DFT results

Task: estimate the DFT (r2SCAN) result for the intermetallic Ti3IrRh2 (101) surface (space group No. 123) (film 8.4 angstroms in thickness).
Answer: density of states within about 0.2 eV of the Fermi level 0.587 states/eV per atom

Task: estimate the hybrid DFT (HSE06) result for the (10-10) facet of CsNiI3 (cesium nickel iodide) (space group No. 194) (film 13.7 angstroms in thickness) (remark: not the ground state).
Answer: calculated band gap 2.53 eV
When bulk CsNiI3 (P63/mmc) is measured, the optical gap is 1.47 eV (powder, diffuse reflectance).

Task: estimate the BLYP result for the (110) surface of RuB2 (space group Pmmn) (7.3 Å film).
Answer: calculated band gap 0.00 eV
When bulk RuB2 (orthorhombic layered, puckered boron honeycomb, Pmmn) is measured, the band gap is 0 eV (metallic, no gap).

Q: What does DFT (r2SCAN) give for Cd_Ge in quartz-type germanium(IV) oxide (x_Cd = 11.1%)?
A: The net spin moment of the cell is 2 μB and the largest spin moment on one atom is 0.716 μB.

Q: What does DFT (PBEsol) give for Cd_Ag in Ag2SnSeTe2 (space group No. 8) (substituted fraction x = 1/12)?
A: The calculated gap between filled and empty levels is 0.000 eV.

Q: What does DFT (r2SCAN) give for intermetallic CaYRhPd (space group No. 216)?
A: The density of states within about 0.4 eV of the Fermi level is 0.426 states/eV per atom.

Q: What does DFT (r2SCAN) give for a neutral Si-on-C antisite (next to 1 C) in GeSi8C3 (space group Pmm2) (24-atom cell)?
A: The largest shift of a host atom is 0.366 Å.

Q: What does HSE12 give for V_Mg× (site 5 of 5) in intermetallic Mg14AgIn (space group No. 123) (supercell size: 32 atoms)?
A: The density of states within about 0.4 eV of the Fermi level is 0.371 states/eV per atom.